Computed values

Within r2SCAN meta-GGA, a film, in (10-10) orientation, of niobium subcarbide (~8 Å thick) is found to have an E_vac − EF of 3.26 eV.
Within DFT (PBEsol), the (11-20) face of hexagonal scandium indium carbide (ScIn3C3) (P-6m2, no. 187) (3.8-Å-thick slab) is found to have an E_surf of 0.48 J m-2.
Within PET-OMat-S (machine-learned potential), monoclinic titanium tin selenide (TiSnSe4) (P2/m, no. 10) (remark: doubtful: it includes the strain energy of another functional's geometry) is found to have an enthalpy of formation of -0.65 eV atom⁻¹.
Within MS2, rhombohedral lutetium aluminum gallium oxide (Lu4Al3GaO12) (R3, no. 146) is found to have a directional harmonic mean hole mass ⟨1/mh*⟩⁻¹ of 1.681 m₀.
The point defect V_Te[0] in triclinic Pb4S2SeTe (P-1, no. 2) (32 atoms/cell) was studied in HSE06@PBE, where its theoretical max. energy gap near EF equals 0.452 eV and its theoretical gap between the highest occupied and lowest unoccupied levels equals 0.452 eV.
C54 titanium disilicide (001) (6.4-Å-thick slab) was studied in DFT (PBEsol), where its average nearest-neighbor distance equals 2.531 Å, its slab thickness between the outermost nuclei equals 4.309 Å and its minimum interatomic distance equals 2.513 Å.
Within PBE0, tetragonal magnesium zinc telluride (MgZnTe2) (P-4m2, no. 115) is found to have a theoretical energy gap of 3.04 eV.
The (100) surface of NiPt (C2/m) (8.7 Å film) was studied in DFT (PBE), where its E_vac − EF equals 5.41 eV.
Within LDA (VWN), the (110) face of tetragonal FeCu intermetallic (P4/mmm, no. 123) (7.0-Å-thick slab) (remark: doubtful: it includes the strain energy of another functional's geometry) is found to have an E_surf of 2.44 J m-2.
tetragonal potassium niobium oxide was studied in r2SCAN+D3(BJ), where its theoretical max. energy gap near EF equals 2.002 eV and its theoretical gap between the highest occupied and lowest unoccupied levels equals 2.002 eV.
Mg3Cd5S8 (Pm) was studied in HSE06 hybrid DFT, where its theoretical energy gap equals 2.96 eV.
The (0001) face of hexagonal HfNi3 intermetallic (P6_3/mmc, no. 194) (12.9-Å-thick slab) was studied in DFT (PBE), where its E_vac − EF equals 4.68 eV.
A freestanding sheet of trigonal ZrSeTe (P3m1, no. 156) (number of layers: 4) was studied in PBE+D3(BJ), where its density of states N(E) averaged over approximately EF ± 0.2 eV equals 0.255 states/eV per atom.
The (111) surface of Cs2IrCl6 (Fm-3m) (11.7 Å film) was studied in DFT (PBE), where its magnetic moment equals 0.11 μ_B/atom.
beta-tungsten diphosphide (010) (11.1-Å-thick slab) was studied in DFT (PBE), where its E_vac − EF equals 4.94 eV.
orthorhombic W3Al intermetallic (Immm, no. 71) was studied in r2SCAN meta-GGA, where its ρ equals 15.41 g/cc, its average nearest-neighbor distance equals 2.678 Å, its a-axis lattice constant equals 3.199 Å, its lattice parameter b equals 4.434 Å, its length of lattice vector c equals 8.793 Å and its mean separation ⟨d⟩ between tungsten and its 8 closest neighbors equals 2.718 Å.
A freestanding sheet of Si3H (outermost H replaced by Cl) was studied in DFT (PBEsol), where its E_vac − E_CBM equals 4.82 eV.
Within revPBE, Be2Zn3SeSTe3 (Pm) (remark: doubtful: it includes the strain energy of another functional's geometry) is found to have an enthalpy of formation of -0.49 eV atom⁻¹.
Within MACE-MPA-0 (machine-learned potential), monoclinic NiCu6 intermetallic (C2/m, no. 12) is found to have an enthalpy of formation of 0.00 eV atom⁻¹.
Within DFT (PBEsol), Bi substituting for Ge in SiGe (Imm2) (1 in 16) is found to have a substitution energy of 1.17 eV.
Within rev-vdW-DF2, orthorhombic tungsten difluoride dioxide (Cmcm, no. 63) is found to have a theoretical energy gap of 2.47 eV.
Within AM05, Ba2HfO4 (I4/mmm) is found to have a theoretical minimum direct energy gap of 3.667 eV.
A neutral C interstitial in Ta2NbC3 (I4/mmm) (30-atom cell, from the pure elements) was studied in revPBE (remark: doubtful: it includes the strain energy of another functional's geometry), where its energy of formation equals 5.47 eV.
Within DFT (PBE), the point defect V_W[0] (site 1 of 3) in monoclinic W3TaGeSi7 (Cm, no. 8) (36 atoms/cell) is found to have a density of states N(E) averaged over approximately EF ± 0.4 eV of 0.244 states/eV per atom.
orthorhombic Sn2SiGeO8 (Imm2, no. 44) was studied in DFT (PBEsol) (remark: doubtful: the cell and its end members may not have kept one structure), where its mixing energy relative to SnGeO4 and SnSiO4 in the I41md structure equals 2.364 meV atom⁻¹.
The (110) surface of AlN (F-43m) (20.1 Å film) was studied in DFT (PBE), where its E_vac − E_CBM equals 2.87 eV. Experiment gives AlN (P63mc) an electron affinity of 1.9 eV.
Within DFT (PBE), monoclinic magnesium zinc oxide (Mg2Zn3O5) (C2/m, no. 12) is found to have an a-axis lattice constant of 9.613 Å, a lattice parameter b of 4.296 Å, a length of lattice vector c of 6.799 Å, a ρ of 5.413 g/cc, an average nearest-neighbor distance of 2.127 Å and a lattice angle β of the conventional cell of 134.8 deg.
Within DFT (PBE), the point defect Al_Ti (site 2 of 2) in monoclinic titanium orthosilicate (P2, no. 3) (1 in every 6 substituted) is found to have a total spin moment per cell of 1 μ_B and a maximum site-projected spin moment of 0.113 μ_B.
Within LAK, a neutral C vacancy (next to 6 Hf) in Hf2Zr2C3N (R3m) (32-atom cell, from the pure elements) (remark: doubtful: it includes the strain energy of another functional's geometry) is found to have an energy of formation of 2.33 eV.
face-centered cubic platinum was studied in revPBE, where its volume per atom equals 15.8 Å^3/atom. When Pt (Fm-3m) is measured, the volume is 15.08 Å³/atom (diffraction).
Within PBE+D3, monoclinic Bi2Sb2S3Te3 (Cm, no. 8) is found to have a volume per atom of 29.3 Å^3/atom.
Within DFT (PBE), the point defect V_Ni[0] in tetragonal cobalt nickel silicide (CoNiSi4) (P4/mmm, no. 123) (24 atoms/cell) is found to have a density of states N(E) averaged over approximately EF ± 0.4 eV of 0.250 states/eV per atom.